Within LDA, Ge substituting for Mo in 2H-MoSe2 in P63/mmc (1 in 8) is found to have a calculated widest DOS gap near the Fermi level EF of 0.265 eV and a calculated gap between the highest occupied and lowest unoccupied levels of 0.000 eV. Experimentally, undoped MoSe2 (2H, P63/mmc) has a band gap of 1.08 eV (300 K, photocurrent spectroscopy). Within HSE06, a neutral Na antisite on the Li site in NaLi₂Sb in Fm3̄m (32-atom host supercell) is found to have a calculated widest DOS gap near the Fermi level EF of 1.244 eV and a calculated gap between the highest occupied and lowest unoccupied levels of 1.244 eV. A neutral In-on-Ge antisite in CdIn2GeO6 in R3 (40-atom cell) was studied in HSE12, where its calculated widest DOS gap near the Fermi level EF equals 2.772 eV, its calculated gap between the highest occupied and lowest unoccupied levels equals 0.000 eV, its M_tot per cell equals 1 μB and its largest single-site spin moment (m_max) equals 0.148 μB. A neutral In vacancy (site 4 of 4) in In4Ga3As7 in P1 (28-atom cell) was studied in HSE06, where its calculated widest DOS gap near the Fermi level EF equals 0.452 eV and its calculated gap between the highest occupied and lowest unoccupied levels equals 0.000 eV. Within AM05, Cd at the Mg position in MgIn₂Po₄ in I4̄ (1 of 5 replaced) is found to have a calculated widest DOS gap near the Fermi level EF of 0.321 eV and a calculated gap between the highest occupied and lowest unoccupied levels of 0.321 eV. Si at the Bi position in alpha-bismuth telluride (1 of 14 replaced) was studied in HSE06+D3(BJ), where its calculated widest DOS gap near the Fermi level EF equals 0.634 eV and its calculated gap between the highest occupied and lowest unoccupied levels equals 0.000 eV. When undoped Bi2Te3 (rhombohedral tetradymite, R-3m) is measured, the band gap is 0.15 eV (spectroscopy). Bi at the Si position in Na₂CdSiSe₄ in I4̄ (1 of 4 replaced) was studied in mBJ, where its calculated widest DOS gap near the Fermi level EF equals 2.059 eV and its calculated gap between the highest occupied and lowest unoccupied levels equals 0.532 eV. A neutral S vacancy (site 3 of 3) in MgPb₄S₅ in Immm (30-atom host supercell) was studied in PBEsol, where its calculated widest DOS gap near the Fermi level EF equals 0.574 eV and its calculated gap between the highest occupied and lowest unoccupied levels equals 0.574 eV. Within HSE06, a neutral Ta vacancy in Ta₂O₅ (tantalum pentoxide) in Cmcm (42-atom host supercell) (remark: doubtful) is found to have a calculated widest DOS gap near the Fermi level EF of 2.228 eV. As measured, undoped Ta2O5 (phase not stated) has a band gap of 4.0 eV. S at the O position (site 2 of 3) in KInGe₂O₆ in C2/c (1 of 24 replaced) was studied in HSE06, where its calculated widest DOS gap near the Fermi level EF equals 3.429 eV and its calculated gap between the highest occupied and lowest unoccupied levels equals 3.429 eV. Within HSE06, a neutral Se vacancy (next to 1 Sn and 2 Ti) in a sheet of ZrTi₂SnSe₈ (24-atom host supercell) is found to have a calculated widest DOS gap near the Fermi level EF of 0.924 eV and a calculated gap between the highest occupied and lowest unoccupied levels of 0.924 eV. Within evGW0@r2SCAN, K at the Rb position in RbBeCl₃ in C2/m (1 of 6 replaced) is found to have a calculated widest DOS gap near the Fermi level EF of 8.684 eV and a calculated gap between the highest occupied and lowest unoccupied levels of 8.684 eV.